Computed values

Q: What does HSE06 give for monoclinic Ti3VMoC5 [Cm, monoclinic]?
A: The mean atomic volume is 9.7 Å³/atom.

Task: estimate the rVV10 result for chlorothiazide (C7H6ClN3O4S2) [P1, triclinic] ((001) biaxial strain, ε = +0.5%).
Answer: mean atomic volume 11.4 Å³/atom
As measured, unstrained C7H6ClN3O4S2 (P1) has a volume of 11.34 Å³/atom (130 K, diffraction).